DFT (r2SCAN) predicts that Pt2Bi3Sb (space group R-3) has a volume of 25 Å³/atom. DFT (PBEsol) predicts that ordered Zn0.25Hg0.75Te (space group P-43m) has a volume of 33 Å³/atom. DFT (PBEsol) predicts that c-BP has a volume of 12 Å³/atom. When it is measured, the volume is 11.77 Å³/atom (diffraction). Stillinger-Weber (force field) gives Cd2HgSSe2 (space group Imm2) a volume of 27 Å³/atom. DFT (PBEsol) gives ordered Hf0.75Ti0.25O2 (space group Immm) a volume of 12 Å³/atom. PET-OMAD-S+D3(BJ) (machine-learned potential) predicts that TiSnF8 (space group Cmmm) has a volume of 13 Å³/atom. PBEsol+D3(BJ) predicts that Cd3F2Br4 (space group I4/mmm) has a volume of 29 Å³/atom. PET-MAD-S 1.6 (machine-learned potential) gives Pt2Ga3 (space group P-3m1) a volume of 16 Å³/atom. Experiment gives it a volume of 15.95 Å³/atom (diffraction). DFT (PBE) predicts that RhIrO4 (space group Cmmm) has a volume of 11 Å³/atom. PET-OMat-S (machine-learned potential) gives KZnSb (space group P-6m2) a volume of 33 Å³/atom. Experimentally, KZnSb (P63/mmc) has a volume of 31.24 Å³/atom (diffraction). PET-OMAD-S (machine-learned potential) predicts that SiGe2C (space group P-4m2) has a volume of 16 Å³/atom. DFT (LDA) predicts that Ga3Te2Se (space group C2/m) has a volume of 28 Å³/atom. DFT (PBEsol) predicts that η-AuSn4 (space group Ccce) has a volume of 25 Å³/atom. As measured, AuSn4 (Aea2) has a volume of 24.84 Å³/atom (diffraction). DFT (PBEsol) gives Hf3Co3Ge2Si (space group P-6) a volume of 14 Å³/atom. DFT (PBEsol) gives W2MoS3O6 (space group Cmmm) a volume of 18 Å³/atom. PET-OMat-S (machine-learned potential) gives HfPtSi (space group Pnma) a volume of 16 Å³/atom. As measured, it has a volume of 15.91 Å³/atom (diffraction).